DFT results

CuHg2AlSe4 [No. 82] was studied in GGA-PBEsol, where its volume equals 24.7 Å³/atom.

Within N12, CdHgSe2 [No. 8] is found to have a volume of 29.1 Å³/atom.

ZrAl3 (zirconium trialuminide) [No. 166] was studied in MS-B86bl, where its volume equals 17.3 Å³/atom. When ZrAl3 (I4/mmm) is measured, the volume is 17.26 Å³/atom (diffraction).

Within AM05, HgHfF6 [R-3] (remark: doubtful: it relaxed to a cell whose proportions differ from the given one's by over 8%) is found to have a volume of 15.1 Å³/atom.

Within HSE, CdZn2Se2Te [No. 156] is found to have a volume of 26.9 Å³/atom.

Within r²SCAN, Rh4Bi4Se3S [R3] (+1.6% uniaxial strain along [11-20]) is found to have a volume of 21.0 Å³/atom.

CsRbK2OI2 [No. 107] was studied in HSE, where its volume equals 39.6 Å³/atom.

Mg3PBr3 [No. 6] was studied in GGA-PBEsol, where its volume equals 29.4 Å³/atom.

Within GGA-PBEsol, ZrAgGa [P-6m2] is found to have a volume of 17.8 Å³/atom.

Within MACE-MPA-0 (machine-learned potential), TaW2Ti [Imm2] is found to have a volume of 16.6 Å³/atom.

PdZn5 [No. 189] was studied in r2SCAN+D3(BJ)-ATM, where its volume equals 13.8 Å³/atom.

Within r²SCAN, Ga4NPSbAs [No. 82] is found to have a volume of 19.8 Å³/atom.

Within r2SCAN-L, InHCl [No. 139] (at 6 GPa) is found to have a volume of 18.7 Å³/atom.

ZrNiCuAl [No. 216] (-0.75% biaxial strain in the (001) plane) was studied in TPSS, where its volume equals 14.4 Å³/atom.

Within HSE, elpasolite Cs2KScCl6 is found to have a volume of 33.4 Å³/atom.

VCr3 [No. 225] was studied in LAK, where its volume equals 12.2 Å³/atom.

BaSr3SSe3 [No. 47] was studied in r2SCAN+D3(BJ)-ATM, where its volume equals 31.1 Å³/atom.

Within HSE, Nb3CrC4 [No. 221] (+2% biaxial strain in the (001) plane) is found to have a volume of 11.1 Å³/atom.

CdHg2ZnTe4 [No. 115] (-1% biaxial strain in the (110) plane) was studied in HSE, where its volume equals 33.4 Å³/atom.

AgIn2NiSb2 [No. 22] was studied in BEEF-vdW, where its volume equals 22.6 Å³/atom.

Within PBEsol+D3(BJ)+SOC, RbCsMgBrCl3 [No. 107] (+2% biaxial strain in the (001) plane) is found to have a volume of 29.8 Å³/atom.

MoNi2Al [No. 194] was studied in r²SCAN, where its volume equals 12.8 Å³/atom.

Within r²SCAN, TiCdGa2 [No. 123] is found to have a volume of 16.7 Å³/atom.

Ca2LaAlO [No. 123] was studied in TM, where its volume equals 23.4 Å³/atom.